ScGaAs<sub>2</sub> (P3m1), at 4 GPa; GGA-PBE; V/N: 24.9 Å³/atom
ruthenium ditelluride (Pa-3); GGA-PBEsol; V/N: 21.9 Å³/atom [experiment: volume 21.75 Å³/atom (diffraction)]